Crystal; Symmetry; System; Functional; Remark; Result; measured
K2CuLaCl6 (potassium copper lanthanum chloride); Fm-3m; 8 GPa; PBEsol+D3(BJ); -; calculated smallest direct gap 2.756 eV; -
Pt2ZnAg; P4/mmm; -; PBE; -; bulk modulus 172 GPa; -
AlBN2; P3m1; under biaxial strain of -2% in the (0001) plane; GLLB-SC; doubtful; mean electron mass 0.54 electron masses; -
Mo-Ag compound MoAg; Cmmm; [100] axis strained uniaxially by +3%; PBEsol; -; "density of states within about 0.2 eV of the Fermi level 0.699 states/eV per atom; mean Fermi velocity 5.571 10⁵ m/s"; -
SrPd2As2 (strontium palladium arsenide); I4/mmm; -; revTPSS; doubtful: it includes the strain energy of another functional's geometry; energy of formation -0.8 eV per atom; -
CoNiCu; I4mm; -; PBEsol; -; net moment 0.7 μB per atom; -
TaNb2VO10; Pm; at 1.5 GPa; PBE; -; calculated smallest direct gap 1.286 eV; -
ZrSSe; -; sheet; GLLB-SC; -; mean electron mass 0.50 electron masses; -
rocksalt AlN; -; under biaxial strain of +1% in the (111) plane; PBE; -; calculated smallest direct gap 5.307 eV; AlN (F-43m): smallest direct gap = 5.93 eV (film, spectroscopic ellipsometry)
Ca2Mg4AsBi3; Cm; +2.4% strain along [001], no Poisson relaxation; SCAN; -; hole mass (harmonic mean over directions) 0.114 m_e; -
Cs2AgSbCl6 double perovskite; Fm-3m; +3% biaxial strain in the (001) plane; PBEsol; -; volume 31 Å³ per atom; unstrained Cs2AgSbCl6 (Fm-3m): volume = 30.32 Å³/atom (213 K, diffraction)
HfTiN2; P4/mmm; -; PET-OMat-S (machine-learned potential); -; volume 11 Å³ per atom; -
FeB-type TiSi; Pnma; [010] axis strained uniaxially by +1%; WC; -; density of states within about 0.2 eV of the Fermi level 0.291 states/eV per atom; -
NaLaMn2O6 (sodium lanthanum manganese oxide); P4/mmm; ferromagnetic (001) sheets with alternating magnetization; PBE; doubtful: it includes the strain energy of another functional's geometry; energy relative to the ferromagnetic start -105.3 meV per Mn atom; -
pyrite-type RuO2; -; -; r2SCAN; -; "density of states within about 0.4 eV of the Fermi level 0.465 states/eV per atom; shear modulus (Hill average) 165.2 GPa; Young's modulus (Hill average) 421.3 GPa; elastic constant C11 508.9 GPa; elastic constant C12 213.4 GPa; elastic constant C44 178.0 GPa"; C44 = 144 GPa (Brillouin scattering)
MgCd2Te3 (magnesium cadmium telluride); P3m1; under biaxial strain of +2% in the (0001) plane; PBEsol+D3; -; calculated band gap 0.9 eV; -
ScBa2Ni3O7; Pmmm; at 8 GPa; PBEsol; -; "lattice constant a 3.701 Å; lattice constant b 3.696 Å; lattice constant c 11.03 Å; density 6.687 g/cm³; mean distance to the nearest neighbour 2.017 Å; mean distance from the Ni site to its first shell of neighbours 1.896 Å"; -
GaAl2N3 (gallium aluminum nitride); Cm; under biaxial strain of +1.5% in the (010) plane; LDA; -; mean electron mass 0.27 electron masses; -
4H-ZnS; -; under biaxial strain of +1.6% in the (0001) plane; PBEsol; -; static permittivity 9; unstrained ZnS (F-43m): static permittivity = 8.9 (300 K, oscillator fit to infrared reflectivity)
Ca2OF2; Cmmm; at 4.5 GPa; PBE+D3; -; volume 14 Å³ per atom; -
NbFeCoSi (niobium iron cobalt silicide); F-43m; [110] axis strained uniaxially by +1.5%; PBE; -; "density of states within about 0.2 eV of the Fermi level 0.295 states/eV per atom; mean Fermi velocity 2.686 10⁵ m/s; spin polarisation near the Fermi level 89.82 %; largest spin moment on one atom 1.056 μB"; -
ordered WS0.25Se1.75; Pm; +1% (001) biaxial strain, out-of-plane dimension fixed; PBE+D3(BJ); -; calculated band gap 0.8 eV; -
BaMnSb2; I4/mmm; +1.2% biaxial strain in the (100) plane; CHGNet 0.3.0 (machine-learned potential); -; "energy relative to the unstrained cell 1.020 meV/atom; mean in-plane stress, positive in tension 0.419 GPa"; -
LaGeAlTiO6; F-43m; -; MACE-MPA-0 (machine-learned potential); -; volume 11 Å³ per atom; -